Computed values

Compound & Space group & Case & Functional & Result & experimental value \\
\hline
3R-TaS2 & R3m & - & optPBE-vdW & V/N 20.3 Å^3/atom & TaS2 (Fmm2): volume = 35.06 Å³/atom (diffraction) \\
(11-20) Hf4AuZnC2 surface & P-6m2, hexagonal & 8.1 Å slab & HSE12s & calculated band-gap energy 0.00 eV & - \\
CeTeCl & P4/nmm, tetragonal & - & HSE & largest single-site spin moment (m_max) 0.987 μ_B & - \\
Rb2HgGeSe4 & I-4 & (100) surface, 3.9 Å film & mBEEF & CBM depth below vacuum 3.86 eV & - \\
BeHgS2 & Pna21 & (100) surface, 16.0 Å film & HSE & E_surf 0.31 J/m2 & - \\
Y8ZnAl2 & P-1, triclinic & La at the Y position (next to 2 Al, 10 Y and 1 Zn), substituted fraction x = 1/24 & GGA-PBEsol & substitution energy E_sub 0.06 eV & - \\
cotunnite hafnium dioxide & - & Sn at the Hf position, substituted fraction x = 1/8 & HISS & calculated largest gap near E_F 5.410 eV; calculated highest occupied to lowest unoccupied eigenvalue gap 5.410 eV & undoped HfO2 (monoclinic, P21/c): band gap = 5.7 eV \\
Ba2BiTaO6 & R-3 & Gd substituting for Ta, 1 in 4 & GGA-PBEsol & largest single-site spin moment (m_max) 6.643 μ_B & - \\
BaMgAg & Fmmm & - & r²SCAN & length of lattice vector a 6.687 Å; b lattice parameter 6.689 Å; c-axis lattice parameter 17.03 Å; D_calc 4.701 g/cm3; ⟨d_NN⟩ 3.117 Å; mean interatomic distance between barium and its 9 nearest neighbouring atoms 3.668 Å & - \\
(001) MgY2 surface & Cmcm, orthorhombic & 10.8 Å slab & r2SCAN+D3(BJ)-ATM & electronic density of states near the Fermi level (within about 0.2 eV) 1.373 states/eV per atom & - \\
(010) Ag2NiGaF8 surface & Cmmm, orthorhombic & 3.7 Å slab & GGA-PBEsol & E_surf 0.15 J/m2 & - \\
hafnium digermanide (HfGe2) & Cmcm, orthorhombic & (100) face, 5.7 Å slab & GGA-PBEsol & electronic density of states near the Fermi level (within about 0.2 eV) 0.781 states/eV per atom & - \\